Calculated properties

Calculations on perovskite SrHfO3 with 1 Y for Hf and 1 Nb for Hf in 8 formula units (lowest arrangement found, stress-free, space group P-1, pseudocubic axes a ≤ b ≤ c) with DFT (LDA) (remark: not checked against measurements) yield a unit-cell dimension a of 4.038 Å, a lattice parameter b of 4.050 Å, a c of 4.051 Å, a V/Z of 66.24 Å³, a mean metal–anion–metal bridging angle between octahedra of 154.7 degrees and a maximum lattice angle deviation from 90° of 0.5 degrees.

Calculations on the polar Pca2₁ phase of HfO2 with 6.25 cat.% La and compensating vacancies on 1.56% of O sites (fully relaxed, single Hf30La2O63 SQS) with r²SCAN+rVV10 (remark: not checked against measurements) yield an a-axis length of 5.263 Å, a lattice constant b of 5.043 Å and a lattice parameter c of 5.090 Å.

Calculations on a SrTiO3-based perovskite alloy with 2 Y on the Sr sublattice and 2 Al on the Ti sublattice per 8 formula units (P1, one SQS, σij = 0, pseudocubic frame with a ≤ b ≤ c) with r²SCAN+rVV10 (remark: not checked against measurements) yield a unit-cell dimension a of 3.838 Å, a lattice parameter b of 3.846 Å, a c of 3.849 Å, a V/Z of 56.82 Å³, a mean metal–anion–metal bridging angle between octahedra of 163.8 degrees and a maximum lattice angle deviation from 90° of 0.1 degrees.

Calculations on (Mg, Ta) co-doped rutile TiO2 with 2 Mg and 4 Ta on Ti sites in 12 formula units (lowest arrangement found, stress-free, space group Cmmm, the ideal rutile cell's axes a ≤ b) with DFT-PBEsol (remark: not checked against measurements) yield a unit-cell dimension a of 4.651 Å, a lattice parameter b of 4.651 Å, a c of 3.015 Å and a V/Z of 32.61 Å³.

With DFT (LDA), we obtain for anatase TiO2 with 2 W for Ti and 1 Ti vacancy in 8 formula units (lowest arrangement found, stress-free, space group P2, the ideal anatase cell's axes a ≤ b) (remark: not checked against measurements) a unit-cell dimension a of 3.790 Å, a lattice parameter b of 3.790 Å, a c of 9.273 Å, a V/Z of 33.29 Å³ and a maximum lattice angle deviation from 90° of 0.8 degrees.

With r²SCAN+rVV10, we obtain for wz-AlN:In,Y with 16.7% In and 16.7% Y as percentages of all cation sites (fully relaxed, single Al32In8Y8N48 SQS) (remark: not checked against measurements) an a-axis length of 3.290 Å and a lattice parameter c of 5.207 Å.

Calculations on polar orthorhombic HfO2 (S.G. 29, Pca21), 1.56% O site vacancies, uncompensated ((001) film, biaxial misfit strain -2%, Hf32O63 computational cell) with DFT-PBEsol (remark: not checked against measurements) yield an a-axis length of 5.122 Å, a lattice constant b of 4.916 Å and a lattice parameter c of 5.103 Å.

With DFT-r2SCAN, we obtain for Ti3Ni4 (space group R-3, No. 148) an a_hex of 11.158 Å and a lattice parameter c (hexagonal setting) of 5.005 Å.

Calculations on wz-AlN:Mg,Si with 8.33% Mg and 8.33% Si as percentages of all cation sites ((0001) film, +3% biaxial strain, one Al40Mg4Si4N48 SQS) with DFT-PBEsol (remark: not checked against measurements) yield an a-axis length of 3.212 Å and a lattice parameter c of 4.888 Å.

With DFT-PBEsol, we obtain for polar orthorhombic (Pca21) HfO2 with Al on 3.12% of the cation sites and F on 1.56% of the anion sites (stress-free, one quasi-random Hf31AlO63F cell) (remark: not checked against measurements) an a-axis length of 5.232 Å, a lattice constant b of 5.007 Å and a lattice parameter c of 5.039 Å.

Calculations on wz-GaN:Mg,Si with 25% Mg and 25% Si as percentages of all cation sites (fully relaxed, single Ga24Mg12Si12N48 SQS) with DFT-r2SCAN (remark: not checked against measurements) yield an a-axis length of 3.166 Å and a lattice parameter c of 5.098 Å.

With r²SCAN+rVV10, we obtain for B1-phase GaN with Ca occupying 4.17% and Nb occupying 2.08% of cation sites (fully relaxed, single Ga45Ca2NbN48 SQS) (remark: not checked against measurements) an a-axis length of 4.247 Å.

Calculations on layered hexagonal (held flat) Al0.75Sc0.25N with La on 12.5% of the cation sites (stress-free, one quasi-random Al30Sc12La6N48 cell) with DFT-PBEsol (remark: not checked against measurements) yield an a-axis length of 3.557 Å and a lattice parameter c of 4.344 Å.

With DFT-PBEsol, we obtain for NiZnSb (space group F-43m) a unit cell dimension a of 5.854 Å.

Calculations on wurtzite AlN with 2.08% Si on the cation sublattice and 2.08% C on the anion sublattice (fully relaxed, single Al47SiCN47 SQS) with r²SCAN+rVV10 (remark: not checked against measurements) yield an a-axis length of 3.104 Å and a lattice parameter c of 4.974 Å.

Calculations on CaPd5 (space group P6/mmm, No. 191) with DFT-PBEsol yield a unit cell dimension a of 5.2565 Å and a c of 4.3861 Å. Experimentally, CaPd5 (P6/mmm) has a = 5.147, c = 4.224 Å (diffraction).

Calculations on the polar Pca2₁ phase of Hf0.5Zr0.5O2 with 3.12 cat.% Ba and compensating vacancies on 1.56% of O sites ((001) film, -1% biaxial strain, one Zr16Hf15BaO63 SQS) with DFT-PBEsol (remark: not checked against measurements) yield an a-axis length of 5.210 Å, a lattice constant b of 4.987 Å and a lattice parameter c of 5.118 Å.

Calculations on wz-GaN:Ca,Ta with 33.3% Ca and 16.7% Ta as percentages of all cation sites (fully relaxed, single Ga24Ca16Ta8N48 SQS) with DFT (LDA) (remark: not checked against measurements) yield an a-axis length of 3.413 Å and a lattice parameter c of 5.219 Å.

Calculations on a rutile-type TiO2–ZrO2 superlattice with (001) interfaces (1 and 1 cation planes in turn, stress-free, space group Cmc21, the ideal rutile cell's axes a ≤ b) with DFT-PBEsol (remark: not checked against measurements) yield a unit-cell dimension a of 4.722 Å, a lattice parameter b of 4.722 Å, a c of 3.147 Å, a V/Z of 35.06 Å³ and a maximum lattice angle deviation from 90° of 1.7 degrees.

With DFT (LDA), we obtain for B1-phase AlN with Zn occupying 8.33% and V occupying 4.17% of cation sites (fully relaxed, single Al42Zn4V2N48 SQS) (remark: not checked against measurements) an a-axis length of 4.041 Å.

With DFT (LDA), we obtain for layered hexagonal GaN, held flat, with Ge substituted on 12.5% of cation sites and 4.17% of cation sites left vacant for charge compensation (fully relaxed, single Ga40Ge6N48 SQS) (remark: not checked against measurements) an a-axis length of 3.268 Å and a lattice parameter c of 4.662 Å.

Calculations on Li2PdIn (space group F-43m, No. 216) with DFT-r2SCAN yield a unit cell dimension a of 6.3569 Å.

With DFT-HSE06, we obtain for wurtzite ZnO with Mg on 16.7% of the cation sites (stress-free, one quasi-random Zn40Mg8O48 cell) (remark: not checked against measurements) an a-axis length of 3.252 Å and a lattice parameter c of 5.203 Å.

Calculations on layered hexagonal (held flat) Al0.75Sc0.25N with Ga on 8.33% of the cation sites (clamped to the wurtzite phase's (0001) plane at -3% biaxial strain, one quasi-random Al32Sc12Ga4N48 cell) with DFT (LDA) (remark: not checked against measurements) yield an a-axis length of 3.108 Å and a lattice parameter c of 4.609 Å.

With DFT-PBEsol, we obtain for the polar Pca2₁ phase of Hf0.5Zr0.5O2 with 12.5 cat.% Cr and compensating vacancies on 3.12% of O sites (fully relaxed, single Hf14Zr14Cr4O62 SQS) (remark: not checked against measurements) an a-axis length of 5.225 Å, a lattice constant b of 5.009 Å and a lattice parameter c of 5.035 Å.

With r²SCAN+rVV10, we obtain for layered hexagonal (held flat) AlN with B on 25% of the cation sites, with the dopants confined to every second basal plane (stress-free, Al36B12N48 cell) (remark: not checked against measurements) an a-axis length of 3.254 Å and a lattice parameter c of 4.026 Å.

With RPBE, we obtain for Mo3B2 (space group P4/mbm) a unit cell dimension a of 6.0544 Å and a c of 3.1676 Å. Experimentally, Mo3B2 (P4/mbm) has a = 6, c = 3.15 Å (U3Si2 type).

Calculations on Hf0.5Zr0.5O2 in the polar orthorhombic Pca2_1 structure doped with Si at 3.12% of cation sites and containing uncompensated O vacancies at 3.12% of O sites (fully relaxed, single Zr16Hf15SiO62 SQS) with DFT-r2SCAN (remark: not checked against measurements) yield an a-axis length of 5.268 Å, a lattice constant b of 5.033 Å and a lattice parameter c of 5.082 Å.

Calculations on perovskite SrHfO3 with 1 Y and 1 Ta both substituting for Hf per 8 formula units (zero-stress geometry in P-1, lowest-energy atomic arrangement found, axes chosen so that apc ≤ bpc ≤ cpc) with r²SCAN+rVV10 (remark: not checked against measurements) yield a unit-cell dimension a of 4.081 Å, a lattice parameter b of 4.086 Å, a c of 4.093 Å, a V/Z of 68.26 Å³, a mean metal–anion–metal bridging angle between octahedra of 156.6 degrees and a maximum lattice angle deviation from 90° of 0.3 degrees.

Calculations on YPd2Ga (space group Pnma, No. 62) (cell edges a, b, c in order of decreasing length) with DFT-r2SCAN yield a unit cell dimension a of 7.359 Å, a lattice parameter b of 7.098 Å and a c of 5.576 Å.

Calculations on polar orthorhombic (Pca21) Hf0.5Zr0.5O2 with Al on 12.5% of the cation sites and Ta on 12.5% of the cation sites (stress-free, one quasi-random Hf12Zr12Al4Ta4O64 cell) with DFT (LDA) (remark: not checked against measurements) yield an a-axis length of 5.193 Å, a lattice constant b of 4.919 Å and a lattice parameter c of 4.966 Å.

With DFT-PBEsol, we obtain for Li2PdGa (space group F-43m) a unit cell dimension a of 6.011 Å.